At the hybrid DFT (HSE06) level, the (100) facet of Ba2SrAg [Pnma, #62] (8.5 Å thick) shows a density of states within about 0.2 eV of the Fermi energy of 1.025 states/eV per atom.
According to vdW-DF3-opt2, the (100) facet of CoNi2Al4 [C2/m, #12] (13.1 Å thick) has a density of states within about 0.2 eV of the Fermi energy of 0.368 states/eV per atom.
According to DFT (r2SCAN), the (110) facet of Hf5In3 [P4/mmm, #123] (10.9 Å thick) has a density of states within about 0.2 eV of the Fermi energy of 0.937 states/eV per atom.
Measurements on Ni (Fm-3m) find an ordered moment of 0.62 μB (for Ni, neutron scattering). At the DFT (r2SCAN) level, Ni shows a density of states within about 0.2 eV of the Fermi energy of 1.284 states/eV per atom, an average Fermi velocity of 3.407 10⁵ m/s, a DOS spin polarization near EF of -78.15 % and a largest on-site spin moment of 0.739 Bohr magnetons.
At the DFT (r2SCAN) level, the (110) facet of Hf2MoIn [P4/mmm, #123] (4.8 Å thick) shows a density of states within about 0.2 eV of the Fermi energy of 1.115 states/eV per atom.
According to HSE03, the (100) facet of CoPd5 [Cmmm, #65] (7.6 Å thick) has a density of states within about 0.2 eV of the Fermi energy of 0.467 states/eV per atom and a largest on-site spin moment of 2.628 Bohr magnetons.
According to hybrid DFT (HSE06), AgCu3Al2 [P3m1, #156] has a density of states within about 0.2 eV of the Fermi energy of 0.247 states/eV per atom.
At the DFT (r2SCAN) level, the (10-10) facet of Zr2V3Ir [P63/mmc, #194] (4.4 Å thick) shows a density of states within about 0.2 eV of the Fermi energy of 1.312 states/eV per atom.
According to hybrid DFT (HSE06), the (10-10) facet of MnHfSb2 [P-3m1, #164] (13.7 Å thick) has a density of states within about 0.2 eV of the Fermi energy of 0.304 states/eV per atom, a DOS spin polarization near EF of 15.49 % and a largest on-site spin moment of 4.282 Bohr magnetons.
At the DFT (LDA) level, a (100) film of In2Te (about 9 Å thick, with Tl for the outermost In) shows a density of states within about 0.2 eV of the Fermi energy of 0.429 states/eV per atom.
According to DFT-PBEsol, the (110) surface of CoPt4 [I4/m] (8.6 Å film) has a density of states within about 0.2 eV of the Fermi energy of 1.506 states/eV per atom, a DOS spin polarization near EF of -19.80 % and a largest on-site spin moment of 2.019 Bohr magnetons.
At the DFT-PBEsol level, the (001) facet of Ca3InGa [Cmcm, #63] (10.5 Å thick) shows a density of states within about 0.2 eV of the Fermi energy of 0.660 states/eV per atom.
At the DFT (r2SCAN) level, Sc3As2Se [Immm, #71] shows a density of states within about 0.2 eV of the Fermi energy of 0.311 states/eV per atom.
At the hybrid DFT (HSE06) level, the (010) facet of NbVC [C2/m, #12] (6.0 Å thick) shows a density of states within about 0.2 eV of the Fermi energy of 0.470 states/eV per atom.
At the hybrid DFT (HSE06) level, the (110) facet of TiIrO4 [I41md, #109] (4.6 Å thick) shows a density of states within about 0.2 eV of the Fermi energy of 0.305 states/eV per atom.
According to rev-vdW-DF2, Sc4Ir3 [R-3m, #166] has a density of states within about 0.2 eV of the Fermi energy of 0.586 states/eV per atom.